Computed values

With HSE06, we obtain for BaRhO6Br [P312] a computed E_gap of 2.61 eV.
With PBEsol+DMFT, we obtain for CaCo2As2 [I4/mmm] (same cell size and shape as YCo2As2) a computed E_gap of 0.00 eV.
With HSE06, we obtain for HfScIr2 [P4/mmm] a computed E_gap of 0.00 eV.
Calculations on NiCu3Al8 [C222] (P = 12 GPa) with PBEsol yield a computed E_gap of 0.00 eV.
With rVV10, we obtain for SiTe [C2] (+0.5% uniaxial strain along [100]) (remark: doubtful: the gap is so narrow that the bands may be crossed or inverted) a computed E_gap of 0.12 eV. As measured, unstrained SiTe (amorphous) has an optical gap of 1.24 eV (mobility edge to mobility edge transition, pump-probe reflectivity).
With HSE06, we obtain for BiFe2F9 [P321] (same cell size and shape as BiCo2F9) a computed E_gap of 3.70 eV.
With mTASK, we obtain for PbGe2Br6 [C2/m] a computed E_gap of 3.56 eV.
With PBE0, we obtain for HfSn2PtSe8 [P2/m] a computed E_gap of 1.65 eV.
With HSE12s, we obtain for VTaGe [I4/mmm] a computed E_gap of 0.00 eV.
Calculations on NiAg8 [I4/mmm] (+4.5% [001]/[100] shear strain) with r2SCAN yield a computed E_gap of 0.00 eV.
Calculations on Fe7Sn [I4/mmm] (-1% strain applied along the [001] axis) with r2SCAN yield a computed E_gap of 0.00 eV.
With BEEF-vdW, we obtain for Sr2GeO4 [I4/mmm] a computed E_gap of 2.46 eV.
With HSE12s, we obtain for Ti2VMo2 [R-3m] (P = 4 GPa) a computed E_gap of 0.00 eV.
Calculations on K2GeCl6 [I4/m] with PBEsol yield a computed E_gap of 1.94 eV.
With HSE06, we obtain for Zr4RuRh [P4/mmm] a computed E_gap of 0.00 eV.
With HSE06, we obtain for Na2ScH5 [P4/mmm] a computed E_gap of 2.70 eV.
Calculations on Co3Pd [P-6m2] with r2SCAN yield a computed E_gap of 0.00 eV.
With revM11, we obtain for Ga3Al3P2Sb4 [Cm] a computed E_gap of 4.89 eV.
Calculations on C14H12N2S4 [P-1] with LDA yield a computed E_gap of 0.59 eV.
Calculations on CuAgBiF8 [Cm] with HSE06 yield a computed E_gap of 1.48 eV.
With AM05, we obtain for In3P2As [I-4m2] a computed E_gap of 0.21 eV.
Calculations on KGaTe2 [I-42d] with HSE06 yield a computed E_gap of 2.18 eV.
With PBEsol, we obtain for Pd4Au2Ag3 [C2/m] a computed E_gap of 0.00 eV.
With LDA, we obtain for C32H34N2O2Se2 [P-1] a computed E_gap of 0.53 eV.
With LDA, we obtain for In3Al2P5 [C2/m] ((001) in-plane biaxial strain of -2.4%) a computed E_gap of 0.00 eV. Experimentally, In3Al2P5 (alloy, P63mc) has a band gap of 2.23 eV (nanostructure, 300 K, photoluminescence).
With GW (G₀W₀@r2SCAN), we obtain for Pb4STe3 [R-3m] ((0001) in-plane biaxial strain of +3%) a computed E_gap of 0.56 eV.
With HSE06, we obtain for HfTi2PdNi3P4 [Pm] (at 6 GPa) a computed E_gap of 0.00 eV.
With HSE06, we obtain for Sr2Pb2Mg2P2BiSb [Cm] (on the lattice of Sr2Ca2Mg2P2BiSb) a computed E_gap of 0.68 eV.
With HSE06+D3(BJ), we obtain for Pb2TeSe6 [P-31m] a computed E_gap of 0.00 eV.
With BLYP, we obtain for Sr6SbP5 [P31m] a computed E_gap of 0.25 eV.
With HSE06, we obtain for BeHg3S4 [P-43m] ((001) in-plane biaxial strain of -1.2%) a computed E_gap of 1.35 eV.
With r2SCAN+D4, we obtain for SiH3F [P2_1/c] (remark: doubtful: the differences between the cells may be largely numerical noise or rounding) a computed E_gap of 6.62 eV.